TlCl (space group Fm-3m)
functional: AM05
mean atomic volume: 33 Å³/atom
measured: TlCl (Pm-3m): volume = 29.68 Å³/atom (diffraction)

2H-WS2 (space group P63/mmc)
functional: r²SCAN+rVV10
mean atomic volume: 18 Å³/atom
measured: volume = 17.68 Å³/atom (diffraction)